Computed values

Formula; Space group; Case; Method; Result; measured
Cd₂Zn₃Se₃Te₂; Cm, monoclinic; S substitutional on Se (S_{Se}) (next to 4 Zn), 1/9 substitution; DFT-PBEsol; "lattice parameter a 7.287 angstrom; unit-cell edge length b 4.208 angstrom; lattice constant c 17.55 angstrom; mean dopant–neighbour distance over the 4 closest atoms 2.411 angstrom; ΔV/V (per-atom volumes) -0.891 %"; -
Ti₄AlN₃; P6₃/mmc, hexagonal; -; DFT-PBE; "lattice parameter a 2.995 angstrom; lattice constant c 23.46 angstrom"; a = 2.99, c = 23.37 Å
RuCuAl₄; R3̄m, rhombohedral; -; DFT-PBEsol; "lattice parameter a 4.076 angstrom; lattice constant c 20.30 angstrom"; -
InGaN₂; R3m, rhombohedral; -; DFT-r2SCAN; "lattice parameter a 3.360 angstrom; lattice constant c 16.58 angstrom"; -
matteuccite (NaH₃SO₅); -; -; DFT-PBEsol; "lattice parameter a 7.743 angstrom; unit-cell edge length b 7.752 angstrom; lattice constant c 7.938 angstrom; conventional unit-cell parameter β 115.2 degrees"; a = 7.799, b = 7.79, c = 8.23 Å (on the paper's own axes)
GeSiO₄; C222₁, orthorhombic; -; DFT-PBE; "lattice parameter a 7.181 angstrom; unit-cell edge length b 7.190 angstrom; lattice constant c 7.114 angstrom"; -
NbMoN2; P-6m2; -; DFT-PBEsol; "lattice parameter a 2.892 angstrom; lattice constant c 5.669 angstrom; theoretical density 8.767 g/cc; average nearest-neighbour interatomic distance 2.182 angstrom; average distance from Nb to its 6 nearest neighbors 2.208 angstrom"; -
Ta₄Co₆RhCu; Cm, monoclinic; Fe substitutional on Co (Fe_{Co}) (site 1 of 4), 16.7% Fe substitution; DFT-PBEsol; "lattice parameter a 8.344 angstrom; unit-cell edge length b 4.776 angstrom; lattice constant c 7.700 angstrom; mean dopant–neighbour distance over the 12 closest atoms 2.578 angstrom; ΔV/V (per-atom volumes) 0.464 %"; -